Calculations on Zr2RuSi2 (Immm) (+1% uniaxial strain along [001]) with DFT-r2SCAN yield a longest Si–neighbour distance in the first coordination sphere of 2.409 Å and a strain averaged over the two transverse directions of -0.192 %.
With evGW0@r²SCAN, we obtain for KB3S5 (P1) (under uniaxial strain of +1.2% in the [010] direction) a theoretical minimum direct band gap of 4.706 eV.
With PET-OMat-S (machine-learned potential), we obtain for B5PAs3Sb (R3m) (remark: without LO-TO splitting) a highest Γ-point phonon frequency of 750 1/cm.
Calculations on Ti2ZnGe3 (Amm2) with DFT-HSE06 yield a theoretical band gap of 0.00 eV.
With DFT-HSE06, we obtain for CdMg2Cu2 (I4/mmm) (remark: doubtful) a density of states N(E) averaged over approximately EF ± 0.2 eV of 0.328 states/eV per atom.
With DFT (LDA), we obtain for ottemannite tin sesquisulfide a V/N of 22.1 Å³/atom. Experiment gives it a volume of 23.28 Å³/atom (diffraction).
With SOGGA11, we obtain for Al6P5As (P-4m2) (under uniaxial strain of +0.8% in the [001] direction) a strain energy Es of 0.290 meV atom⁻¹ and a uniaxial stress (tension positive) of 0.577 GPa.
With OFR2, we obtain for MnNi2 (Fd-3m) (remark: not the ground state) a magnetic moment of 1.67 μB per atom.
Calculations on CaAl2O4 (monocalcium aluminate) (P21/m) with optB86b-vdW yield an E_f of -3.31 eV per atom. When CaAl2O4 (P21/c) is measured, the formation enthalpy is -2327 kJ/mol (298 K).
With optPBE-vdW, we obtain for ScNbCo4 (F-43m) an E_f of -0.25 eV per atom.
Calculations on CuAgHgI4 (I-4) with DFT-r2SCAN yield a V/N of 35.8 Å³/atom.
Calculations on In2Al2PAs3 (Cm) with DFT-PBEsol (remark: doubtful) yield a static dielectric constant ε0 of 13.4.